DFT (LDA) run on ScCu2InO4 (P-3m1, no. 164) finished: calculated E_g (direct) = 1.214 eV
DFT (LDA) run on KSrCO3F (P-6m2, no. 187), +4.5% axial strain along [0001] at fixed cross-section finished: calculated E_g (direct) = 4.025 eV [observed: unstrained KSrCO3F (P-6m2): optical gap 6.36 eV (single crystal, UV transmission cut-off wavelength)]
PBE+D3(BJ) run on B1 YN finished: calculated E_g (direct) = 0.551 eV [observed: smallest direct gap 1.45 eV (powder, optical absorption edge)]
DFT (LDA) run on ScGe2SbSe5 (P3m1, no. 156), (0001) in-plane biaxial strain of -2.25%, no out-of-plane cell relaxation finished: calculated E_g (direct) = 0.633 eV
HSEsol run on Sb2SeTe2, ultrathin sheet finished: calculated E_g (direct) = 1.229 eV
PBE+D3(BJ) run on SnGe2SiO8 (Pmmm), -0.75% biaxial strain in the (001) plane finished: calculated E_g (direct) = 1.507 eV
PBE0@PBE run on Cd2SSe, sheet finished: calculated E_g (direct) = 3.327 eV
HSEsol run on Ga8Te2Se3S3 (P3m1, no. 156) finished: calculated E_g (direct) = 1.239 eV
r²SCAN+rVV10 run on AlBN2 (P-62m) finished: calculated E_g (direct) = 3.264 eV
MS2 run on Li6NBr3 (I4/m, no. 87), I4/m symmetry prior to optimization finished: calculated E_g (direct) = 2.833 eV
DFT-PBEsol run on MgZn5O6 (P-3m1, no. 164), -3% [11-20] uniaxial strain finished: calculated E_g (direct) = 0.990 eV
DFT (r2SCAN) run on FeAsS (P2_1/c, no. 14), -1.5% (001) biaxial strain finished: calculated E_g (direct) = 0.984 eV [observed: unstrained FeAsS (P21/c): band gap 0.78 eV]